Within PBEsol, rhombohedral lithium metaniobate (space group R3c) is found to have a volume of 10.5 Å^3/atom. In experiments on it, the volume is 10.62 Å³/atom (300 K, diffraction).
Within PET-OMat-S (machine-learned potential), InS (indium(II) sulfide) (space group I4/mcm) (uniaxial strain ε = +2.25% along [110]) is found to have a strain energy E<sub>s</sub> of 1.025 meV/atom and a uniaxial stress (tension positive) of 0.546 GPa.
1T-stannic selenide (space group P-3m1) (P = 8 GPa) was studied in PBE+rVV10L, where its lowest ω<sub>opt</sub>(Γ) (< 0 if imaginary) equals 151.9 1/cm.
Within PBEsol, BaSrTi2O6 (space group Fm-3m) (+2.4% biaxial strain in the (001) plane, other dimensions held) is found to have a strain energy E<sub>s</sub> of 17.53 meV/atom and a mean in-plane stress σ<sub>∥</sub> (positive = tensile) of 9.140 GPa.
SbGaAs<sub>2</sub> (space group P3m1) was studied in PET-OMat-S (machine-learned potential) (remark: doubtful: it includes the strain energy of another functional's geometry), where its enthalpy of formation equals 0.01 eV per atom.
Within PBE, LiCu (space group R-3m) (with the lattice vectors of LiAu) is found to have an electronic density of states near the Fermi level (within about 0.2 eV) of 0.359 states/eV per atom and an average v<sub>F</sub> of 8.935 10⁵ m/s.
A 2D sheet of GeP (germanium monophosphide) (in-plane ε<sub>xx</sub> = ε<sub>yy</sub> = +1.2%) was studied in PET-OMat-S (machine-learned potential), where its strain energy E<sub>s</sub> equals 2.291 meV/atom and its avg. in-plane σ<sub>2D</sub> (tension > 0) equals 1.000 N/m.
Within LDA, B<sub>4</sub>N<sub>2</sub>PAs (space group Imm2) is found to have a volume of 12.1 Å^3/atom.
Within PBEsol, MgSiBi2 (space group P3m1) is found to have an electronic density of states near the Fermi level (within about 0.2 eV) of 0.459 states/eV per atom and an average v<sub>F</sub> of 3.548 10⁵ m/s.
Within rev-vdW-DF2, CaTiO<sub>3</sub> (calcium titanium trioxide) (space group Amm2) is found to have a calculated minimum direct band gap of 2.784 eV. When CaTiO3 (orthorhombic perovskite, Pnma) is measured, the smallest direct gap is 3.5 eV (Gamma-Gamma, approximate).
Mg<sub>5</sub>ZnO<sub>6</sub> (space group C2/m) was studied in PBE, where its electron band mass equals 0.32 m0.
Within AM05, ScAlN<sub>2</sub> (space group Pmn2<sub>1</sub>) (Pm ordering, 50% unlike pairs) (remark: doubtful: it includes the strain energy of another functional's geometry) is found to have a ΔE relative to the P3m1 configuration of -49.77 meV/atom.